Computed values

With r2SCAN, we obtain for Ba7Ir2O14 [P1] a maximum local magnetic moment of 0.72 μ_B, a magnetic polarization J of 0.00 T and a magnetic energy difference ΔE = E_other − EFM (lowest-energy other order) of -4.8 meV per magnetic atom.
With r2SCAN, we obtain for CoFe4MnSb4 [I-4] (remark: the magnetic order is undecided) a maximum local magnetic moment of 4.20 μ_B, a magnetic polarization J of 1.09 T, a magnitude of the spin polarisation P at the Fermi energy of 37 % and a magnetic energy difference ΔE = E_other − EFM (lowest-energy other order) of 2 meV per magnetic atom.
With r2SCAN+rVV10, we obtain for C15 Ru2La (remark: the magnetic order is undecided) a maximum local magnetic moment of 0.18 μ_B, a magnetic polarization J of 0.07 T, a magnitude of the spin polarisation P at the Fermi energy of 43 % and a magnetic energy difference ΔE = E_other − EFM (lowest-energy other order) of 0.3 meV per magnetic atom.
Calculations on Ga2Yb3Si3O12 [Ia-3d] with r2SCAN (remark: the magnetic order is undecided) yield a maximum local magnetic moment of 0.06 μ_B, a magnetic polarization J of 0.01 T and a magnitude of the spin polarisation P at the Fermi energy of 90 %.
Calculations on SnNb7S16 [Pmma] with r2SCAN+rVV10 yield a maximum local magnetic moment of 0.22 μ_B, a magnetic polarization J of 0.00 T and a magnetic energy difference ΔE = E_other − EFM (lowest-energy other order) of -9 meV per magnetic atom.
With SCAN, we obtain for NbHfO4 [P2_1] (remark: the magnetic order is undecided) a maximum local magnetic moment of 0.47 μ_B, a magnetic polarization J of 0.17 T, a magnitude of the spin polarisation P at the Fermi energy of 100 % and a magnetic energy difference ΔE = E_other − EFM (lowest-energy other order) of 0.0 meV per magnetic atom.
With r2SCAN, we obtain for SnCo [P6_3/mmc] (remark: the magnetic order is undecided) a maximum local magnetic moment of 1.35 μ_B, a magnetic polarization J of 0.00 T, a magnitude of the spin polarisation P at the Fermi energy of 0.00 % and a magnetic energy difference ΔE = E_other − EFM (lowest-energy other order) of -3 meV per magnetic atom.
Calculations on Gd2O5C [Pnma] with r2SCAN yield a maximum local magnetic moment of 6.87 μ_B, a magnetic polarization J of 0.00 T and a magnetic energy difference ΔE = E_other − EFM (lowest-energy other order) of -3 meV per magnetic atom.
Calculations on U3ThC4 [Cmmm] with r2SCAN (remark: the magnetic order is undecided) yield a maximum local magnetic moment of 1.46 μ_B, a magnetic polarization J of 0.01 T and a magnitude of the spin polarisation P at the Fermi energy of 21 %.
Experimentally, FeB (FeB type, Pnma) has a saturation moment per atom of 0.56 μB (bulk magnetic measurements). Experimentally, FeB (Pnma) has an ordered moment of 1.1 μB (for Fe, 4 K, magnetisation). With r2SCAN, we obtain for FeB [I4_1/amd] a maximum local magnetic moment of 2.19 μ_B, a magnetic polarization J of 1.52 T, a magnitude of the spin polarisation P at the Fermi energy of 39 % and a magnetic energy difference ΔE = E_other − EFM (lowest-energy other order) of 29 meV per magnetic atom.
Calculations on ZnTiSb [P4/nmm] with r2SCAN yield a maximum local magnetic moment of 0.53 μ_B, a magnetic polarization J of 0.00 T, a magnitude of the spin polarisation P at the Fermi energy of 0.00 % and a magnetic energy difference ΔE = E_other − EFM (lowest-energy other order) of -4.1 meV per magnetic atom.
In the lab, MnSeO4 (β, ZnSO4 type, Pnma) shows an ordered moment of 4.95 μB (for Mn, 5 K, neutron diffraction). Calculations on MnSeO4 [R-3] with r2SCAN+U+rVV10 yield a maximum local magnetic moment of 4.20 μ_B, a magnetic polarization J of 0.00 T and a magnetic energy difference ΔE = E_other − EFM (lowest-energy other order) of -69 meV per magnetic atom.
Calculations on NbAu7 [Fm-3m] with r2SCAN yield a maximum local magnetic moment of 1.65 μ_B, a magnetic polarization J of 0.22 T, a magnitude of the spin polarisation P at the Fermi energy of 1 % and a magnetic energy difference ΔE = E_other − EFM (lowest-energy other order) of 35 meV per magnetic atom.
With r2SCAN, we obtain for Ba2ZnGa [P21/m] (remark: the magnetic order is undecided) a maximum local magnetic moment of 0.07 μ_B, a magnetic polarization J of 0.05 T and a magnitude of the spin polarisation P at the Fermi energy of 22 %.
With r2SCAN, we obtain for Mo2Ba3O7 [I4/mmm] a maximum local magnetic moment of 0.85 μ_B and a magnetic polarization J of 0.00 T.
With r2SCAN, we obtain for FeNi2Te [I4/mmm] (remark: the magnetic order is undecided) a maximum local magnetic moment of 3.13 μ_B, a magnetic polarization J of 0.00 T, a magnitude of the spin polarisation P at the Fermi energy of 0.00 % and a magnetic energy difference ΔE = E_other − EFM (lowest-energy other order) of -1 meV per magnetic atom.